| Formula | Symmetry | Case | Functional | Remark | Highest spin magnetic moment among all atomic sites [μB] | expt. |
|---|---|---|---|---|---|---|
| VPdTe₄ | Cm, No. 8 | freestanding sheet, 1-layer | HSE03 | - | 1.637 | - |
| CdCo₂F₆ (112̄0) surface | P3̄1m, No. 162 | 10.3 Å thick film | r²SCAN | - | 2.687 | - |
| Cs₆Fe₂O₅ | Cm, No. 8 | - | rev-vdW-DF2+U | - | 3.562 | - |
| KNa2NiO2 | I4/mmm | - | HISS | - | 0.922 | - |
| Ca₃MnNiO₆ | R3̄c, No. 167 | - | EV93 | not the ground state | 2.693 | ordered moment = 2.2 μB (for Mn, neutron powder diffraction) |
| La₂BiFeO₆ | R3, No. 146 | - | mTASK | - | 4.274 | - |
| NiO | R3̄m, No. 166 | - | r²SCAN | - | 1.556 | ordered moment = 2 μB (rhombohedral, for Ni, neutron diffraction) |
| RaBiO2I | Cmcm | Se substituting for I, 1 in 8 | SOGGA | doubtful: differences from other cells or methods may come from unequal k-meshes, smearings or other settings | 0.446 | - |
| Ti₃SiO₈ | Cm, No. 8 | Ti-site vanadium (5-fold site), 1 out of 9 | GGA-PBEsol | doubtful: the result may have an error that comes from the set-up or the analysis | 0.657 | - |
| MnTeMoO₆ | P2₁2₁2, No. 18 | - | HSE06 | not the ground state | 4.591 | - |
| K2Pd2CoS4 | Fmmm | (110) surface, 5.3 Å film | HSE06 | - | 2.037 | - |
| Ba₂Ag₂NiO₂Se₂ | I4/mmm, No. 139 | - | HISS | - | 1.776 | - |
| MnSe₂O₅ | C2/c, No. 15 | - | LDA | - | 4.773 | - |
| NiMoF₆ | R3̄, No. 148 | neutral interstitial H atom, 32-atom host supercell | GGA-PBEsol | doubtful: the result may have an error that comes from the set-up or the analysis | 1.515 | - |
| RuTlF₆ (112̄0) surface | R3̄m, No. 166 | 7.7 Å thick film | GGA-PBEsol | - | 1.691 | - |
| Ba₂CrO₃F (100) surface | P4/nmm, No. 129 | 9.8 Å thick film | GGA-PBEsol | - | 2.348 | - |
| KCeSiS₄ | P2₁/m, No. 11 | - | TASK | - | 0.957 | - |
| CoC4N2H4Cl2 | Cmmm | sheet, 3 layers | EV93 | - | 2.572 | - |
| Ra2IrNiO6 | Fm-3m | - | r2SCAN+rVV10 | - | 1.755 | - |
| YCrO3 | Pnma | - | PBEsol+U | not the ground state | 2.775 | ordered moment = 2.45 μB (orthorhombic perovskite, for Cr, 12 K, neutron powder diffraction) |
| TlMo₂O₂Cl₇ | P1̄, No. 2 | - | LDA | - | 0.758 | - |
| CrAlF6 | R-3 | (11-20) surface, 9.9 Å film | HSE06 | - | 2.573 | - |
| Ni₂Ge₃O₈ (110) surface | C2/m, No. 12 | 4.9 Å thick film | r²SCAN | - | 1.626 | - |
| WCrO₄ | Cmmm, No. 65 | W-site Mo, 1 out of 4 | r²SCAN | not the ground state | 2.631 | - |
| Mn3WO6 | R3 | - | r2SCAN+rVV10 | - | 4.247 | ordered moment = 4.2 μB (Ni3TeO6-type, for Mn, 5 K, neutron powder diffraction) |
| Mn₂AuN (112̄0) surface | R3̄m, No. 166 | 5.7 Å thick film | HISS | - | 3.742 | - |
| NaNiO2 | Pmmn | (100) surface, 5.6 Å film | r²SCAN | - | 1.522 | - |
| MgMn2Cl6 | C2/m | sheet, 1 layer | r2SCAN+rVV10 | not the ground state | 4.568 | - |
| Zn₁₃AgTi₁₄O₄₂ | R3, No. 146 | - | r2SCAN+D3(BJ) | - | 0.421 | - |
| RbUAuSe₃ | Cmcm, No. 63 | - | r2SCAN+SOC | - | 2.043 | - |
| MnGeO₃ | C2/c, No. 15 | - | r2SCAN+rVV10 | not the ground state | 4.373 | ordered moment = 4.29 μB (for Mn, 4 K, neutron powder diffraction) |
| β-ZnMoO₄ | - | Zn-site Si, 1 out of 4 | r2SCAN+D3(BJ) | doubtful: differences from other cells or methods may come from unequal k-meshes, smearings or other settings | 0.501 | - |